Simulation summary

When Ca2ZnSi2O7 (P-421m) is measured, a = 7.83, c = 4.99 Å (hardystonite). Calculations on hardystonite (Ca2ZnSi2O7) with r2SCAN+D3 yield a lattice constant a of 7.779 Å and a lattice constant c of 4.969 Å. In experiments on EuIr2Si2 (I4/mmm), a = 4.074, c = 10.108 Å (diffraction). With PBE0, we obtain for EuIr2Si2 (europium iridium silicide) in I4/mmm, no. 139 a lattice constant a of 4.096 Å and a lattice constant c of 10.278 Å. Measurements on CeFe4P12 (Im-3) find a = 7.786 Å (filled skutterudite, cubic, single crystal, 150 K, synchrotron X-ray azimuthal scan of 002 reflection at 7161.2 eV). Calculations on filled skutterudite CeFe4P12 with r2SCAN meta-GGA yield a lattice constant a of 7.757 Å. Experimentally, BaB6 (Pm-3m) has a = 4.271 Å (CaB6 type, 300 K, X-ray diffraction). With rev-vdW-DF2, we obtain for BaB6 in Pm-3m a lattice constant a of 4.255 Å. Experiment gives Zr3N4 (I-43d) a = 6.74 Å (powder). Calculations on c-Zr3N4 with DFT (PBEsol) yield a lattice constant a of 6.704 Å. Experiment gives NiTiO3 (R-3) a = 5.05, c = 13.85 Å (E2_2). Calculations on ilmenite NiTiO3 in R-3, no. 148 with r2SCAN meta-GGA yield a lattice constant a of 5.029 Å and a lattice constant c of 13.742 Å. When FePS3 (C2/m) is measured, a = 5.94, b = 10.26 Å (on the paper's own axes). With AM05, we obtain for FePS3 in C2/m, no. 12 (remark: it relaxed far from the starting structure) a lattice constant a of 5.809 Å, a lattice constant b of 10.093 Å, a lattice constant c of 10.350 Å and a cell angle β of 101.69 degrees. Experiment gives SiB6 (Pm-3m) a = 4.13 Å (diffraction). Calculations on cubic SiB6 with BEEF-vdW yield a lattice constant a of 4.140 Å. Calculations on double perovskite Sr2YTaO6 with BLYP yield a lattice constant a of 5.890 Å, a lattice constant b of 5.984 Å, a lattice constant c of 10.225 Å and a cell angle β of 124.99 degrees. Measurements on Ag8SiS6 (Pna21) find a = 15.058, b = 7.436, c = 10.541 Å (298 K, powder XRD, on the paper's own axes). Calculations on Ag8SiS6 in Pna21, no. 33 with r2SCAN-L (remark: it relaxed far from the starting structure) yield a lattice constant a of 15.163 Å, a lattice constant b of 7.485 Å and a lattice constant c of 10.623 Å. When NiSO4 (Cmcm) is measured, a = 5.155, b = 7.842, c = 6.338 Å (diffraction, on the paper's own axes). Calculations on NiSO4 in Cmcm with DFT (PBEsol) yield a lattice constant a of 5.144 Å, a lattice constant b of 7.836 Å and a lattice constant c of 6.251 Å. Experiment gives Bi4Si3O12 (I-43d) a = 10.294 Å (eulytite). Calculations on eulytite (Bi4Si3O12) with r2SCAN meta-GGA yield a lattice constant a of 10.309 Å. When ZnGa2O4 (Fd-3m) is measured, a = 8.323 Å (spinel). With SCAN, we obtain for ZnGa2O4 spinel a lattice constant a of 8.325 Å. Experiment gives ZrMo2 (Fd-3m) a = 7.589 Å. With SCAN, we obtain for C15 ZrMo2 a lattice constant a of 7.575 Å. Calculations on In(OH)3 in R-3, no. 148 with LAK yield a lattice constant a of 11.435 Å and a lattice constant c of 6.920 Å. Experiment gives LaPO4 (P21/c) a = 6.839, b = 7.075, c = 6.508 Å (monazite, P21/n setting, powder XRD, on the paper's own axes). With BEEF-vdW, we obtain for monoclinic LaPO4 a lattice constant a of 6.569 Å, a lattice constant b of 7.172 Å, a lattice constant c of 8.364 Å and a cell angle β of 126.05 degrees.